At the PET-OMat-S (machine-learned potential) level, CsRbSn2Cl6 in P4/mmm shows a formation energy per atom of -1.6 eV atom⁻¹.

At the PBEsol level, Li4TaCo3O8 in R-3m (remark: doubtful) shows a net magnetization of 0.6 μ_B/atom.

According to LDA, IrAgO3 in Fd-3m has a D(E) averaged from about 0.4 eV below to about 0.4 eV above EF of 0.680 states/eV per atom.

According to PBEsol, NbP (niobium phosphide) in P-6m2 has a cell parameter a of 3.291 angstrom, a unit cell dimension c of 3.321 angstrom, a ρ_calc of 6.606 g/cm3, a mean nearest-neighbour distance of 2.523 angstrom, a shortest P–neighbor distance in the first coordination shell of 2.523 angstrom and a distance from P to its farthest first-shell neighbor of 2.523 angstrom. In the lab, NbP (tetragonal, I41md) shows a density of 6.5 g/cm³ (298 K).

According to r2SCAN, a 2D sheet of Bi2S3 (bismuth sulfide) (remark: doubtful: it includes the strain energy of another functional's geometry) has a formation energy per atom of -0.4 eV atom⁻¹.

At the MACE-MPA-0 (machine-learned potential) level, Pb2ZrTiO6 (PZT 50/50) in Imm2 (remark: without LO-TO splitting) shows a highest-frequency Γ mode without LO–TO splitting of 759 1/cm.

At the PBE level, delta-Pd2Al3 in P-3m1 shows a D(E) averaged from about 0.2 eV below to about 0.2 eV above EF of 0.239 states/eV per atom, a free-carrier plasma energy averaged over all directions of 5.798 eV, an unscreened plasma energy in the basal plane of 6.153 eV, a c-axis Drude plasma frequency of 5.014 eV, an orientation-averaged ρλ product of 14.16 10⁻¹⁶ Ω m² and a ρ0λ within the basal plane of 12.71 10⁻¹⁶ Ω m².

At the optB88-vdW level, WPtSe2Te2 in P2/m shows a bulk modulus of 34 GPa.

According to mBJ, Sc2InAlO6 in R3 (+2% equibiaxial strain in (0001)) (remark: doubtful) has a directionally averaged hole effective mass (harmonic mean) of 2.109 m₀.

At the r2SCAN level, InGaAl2O6 in Cm (-3% biaxial strain in the (010) plane, other dimensions held) shows a calculated energy band gap of 4.1 eV.

At the rev-vdW-DF2 level, TaSnPtS6 in P3m1 shows an average volume per atom of 20 A^3/atom.

According to SevenNet-l3i5+D3(BJ) (machine-learned potential), In2SeS in R3m (under +2.25% shear between [1-100] and [0001]) has an E_strained − E_unstrained of 0.369 meV atom⁻¹ and a τ_shear of 0.187 GPa.

At the PBEsol level, hexagonal cadmium sulfide (uniaxial ε_[11-20] = +2%, ε⊥ = 0) shows a mean nearest-neighbour distance of 2.540 angstrom, a shortest S–neighbor distance in the first coordination shell of 2.540 angstrom and a distance from S to its farthest first-shell neighbor of 2.546 angstrom.

According to r2SCAN, sinoite (disilicon dinitride oxide) has a directionally averaged hole effective mass (harmonic mean) of 2.342 m₀.

According to PBEsol, a 2D sheet of Bi2Sb2Te3Se3 (isotropic in-plane strain of -0.8%) has an ionization energy of 5.3 eV.

According to PBEsol, CuAu-ordered Ga2SbAs in P-4m2 (+0.8% biaxial strain in the (100) plane) has a unit cell dimension c of 5.948 angstrom, a ρ_calc of 5.361 g/cm3, a mean nearest-neighbour distance of 2.538 angstrom, a shortest As–neighbor distance in the first coordination shell of 2.507 angstrom, a distance from As to its farthest first-shell neighbor of 2.517 angstrom and a strain component in the direction normal to (100) of -0.500 %.

According to MACE-MPA-0 (machine-learned potential), Mn2Si5 in P4/mmm has a formation energy per atom of -0.2 eV atom⁻¹.

According to PBEsol, TiPd austenite has an average volume per atom of 15 A^3/atom. When it is measured, the volume is 16.08 Å³/atom (diffraction).

At the GLLB-SC level, Sc2InN3 in P-3m1 (under +3.6% shear between [0001] and [1-100]) shows a calculated Eg (direct) of 2.421 eV.

According to r2SCAN, TiTaC2 in P4/mmm has an average volume per atom of 11 A^3/atom.

At the r2SCAN level, SnS2 in Fd-3m (-1% uniaxial strain along [110]) shows an E_strained − E_unstrained of 0.583 meV atom⁻¹ and an axial stress under uniaxial loading (tensile positive) of -0.798 GPa.

According to PBE, ZrMoSiN in R3m has an average volume per atom of 14 A^3/atom.

According to LDA, GaSbSe2Te in R3m (remark: without LO-TO splitting) has a highest-frequency Γ mode without LO–TO splitting of 199 1/cm.

At the RPBE level, La2CoHfO6 in P4/mmm (remark: doubtful) shows a largest local magnetic moment (spin contribution) of 0.456 Bohr magnetons.